First-principles data

cubic AlGa3P4 (space group P-43m); DFT-LDA; V/N: 20.1 Å^3/atom
GeSb2Se2Te2 (space group R3m), Sn substituting for Sb (site 2 of 2), 1 in 8; rev-vdW-DF2; lattice constant a: 4.145 Å; cell length c: 40.00 Å; average of the 6 shortest interatomic distances from the doping site: 3.030 Å; volume change per atom: -0.513 %
monteponite (CdO), (001) surface, 11.8 Å film; RPBE; surface energy: 0.54 J/m2; vs experimental value: CdO (Fm-3m): mean surface energy = 0.5 J/m² (rough surface enthalpy from heat of dissolution of powder, heat of solution calorimetry)
ZrW2N3 (space group Cmc21); PET-MAD-S 1.6 (machine-learned potential); formation energy per atom: -0.71 eV atom⁻¹
trigonal HfSeTe (space group P3m1), 2D sheet, 2 layers; rev-vdW-DF2; DOS within ~0.2 eV of E_F: 0.234 states/eV per atom
rhombohedral Al6C3N2 (space group R-3m), neutral antisite carbon on the aluminum sublattice (next to 1 C and 3 N), 33-atom cell, from the pure elements; PET-OMat-S (machine-learned potential); E_form: 4.20 eV
orthorhombic AlBP2 (space group Pmc2_1); GGA-PBEsol (remark: doubtful: the gap is so narrow that the bands may be inverted); m_e*: 0.36 m_0
monoclinic InGa2Al2As5 (space group Cm); PET-MAD-S 1.6+D3(BJ) (machine-learned potential); lowest Γ-point phonon frequency excluding acoustic modes (imaginary reported as negative): 55.46 1/cm
AuAg, (11-20) thin film, about 9 Å thick ({110} on the underlying cubic axes), with Cd for the outermost Ag; GGA-PBEsol; DOS within ~0.2 eV of E_F: 0.329 states/eV per atom
Nb3B2 (space group P4/mbm), (100) surface, 9.3 Å film; r2SCAN+rVV10; DOS within ~0.2 eV of E_F: 0.488 states/eV per atom
orthorhombic As3N5 (space group Imm2); GGA-PBEsol; speed of sound (shear waves, polycrystal): 3.358 km/s; θ_D from the mean sound velocity: 492.4 K
LiSiNO (space group Pca21), neutral O interstitial, 32-atom cell, from the pure elements; SevenNet-0 (machine-learned potential); E_form: 1.32 eV
monoclinic InAlO3 (space group Cc); SevenNet-0 (machine-learned potential); V/N: 15.5 Å^3/atom
monoclinic Ge4Si (space group C2/m), neutral missing germanium atom (site 1 of 4), 30-atom cell; DFT-LDA; maximum spin magnetic moment on a single atom: 0.000 μB
triclinic MnZnAl4Te8 (space group P1); GGA-PBE; maximum spin magnetic moment on a single atom: 4.015 μB
Sr2SeS (space group P4/nmm), neutral S vacancy (site 1 of 2), 32-atom cell, from the pure elements; GGA-PBE; E_form: 4.69 eV
RhPb2 (space group I4/mcm); GGA-PBEsol; V/N: 21.6 Å^3/atom; vs experimental value: volume = 21.64 Å³/atom (diffraction)
cubic HfOS (space group P2_13), phosphorus incorporated on the sulfur sublattice, 1 in 8; GGA-PBEsol; total spin moment per cell: 0.999 μB; maximum spin magnetic moment on a single atom: 0.266 μB
orthorhombic Hf2NbN3 (space group Immm), neutral missing nitrogen atom (site 2 of 2), 30-atom cell; GGA-PBEsol; average nearest-neighbor outward relaxation at the defect site: 0.008 Å; max. displacement of host atoms: 0.102 Å
2H-AlN(10-10) surface, 13.5 Å film; HSE06@PBE; electron affinity χ: 2.53 eV; vs experimental value: AlN (wurtzite, P63mc): electron affinity = 1.9 eV (298 K)
monoclinic In3Sb3SeTe4S4 (space group Cm); PBE+D3; V/N: 27.9 Å^3/atom
3R-CaSi2; GGA-PBE (remark: doubtful: it includes the strain energy of another functional's geometry); formation energy per atom: -0.38 eV atom⁻¹; vs experimental value: CaSi2 (C12, R-3m): formation enthalpy = -151 kJ/mol (298 K)
hexagonal MoSeTe (space group P-6m2), niobium incorporated on the molybdenum sublattice (next to 3 Se and 3 Te), 25% Nb; DFT-LDA (remark: doubtful: the moment doesn't fit the electron count, so bands are partly filled on this k-mesh); total spin moment per cell: 0.562 μB; maximum spin magnetic moment on a single atom: 0.255 μB
PtCu4, (001) thin film, about 13 Å thick ({110} on the underlying cubic axes); GGA-PBE; lattice constant a: 2.704 Å; b-axis length: 3.604 Å; average nearest-neighbour interatomic distance: 2.543 Å; vertical height h between the lowest and highest atoms: 11.74 Å